First-principles data

| compound | space group | system | method | result | experiment |
|---|---|---|---|---|---|
| ScNb2B4 | Immm | (010) surface, 8.4 Å film | r2SCAN | surface energy 3.87 J/m2 | - |
| vacancy-ordered double perovskite cesium tellurium chloride | Fm-3m | - | PET-MAD-S 1.6 (machine-learned potential) | volume 32.6 Å³/atom | volume = 31.65 Å³/atom (diffraction) |
| Hf2Pt3S7Se3 | Cm | - | PET-OMat-S+D3(BJ) (machine-learned potential) | shear modulus (Hill average) 25.05 GPa; Young's modulus (Hill average) 62.12 GPa; Poisson's ratio (Hill average) 0.240 | - |
| Zr-Pt-Pd-In compound ZrPtPdIn | F-43m | Ge substituting for In (Ge_In), 1 in 8 | r2SCAN | lattice constant a 6.580 Å; mean distance from the doped site to its 8 nearest neighbours 2.740 Å; change in volume per atom -0.561 % | - |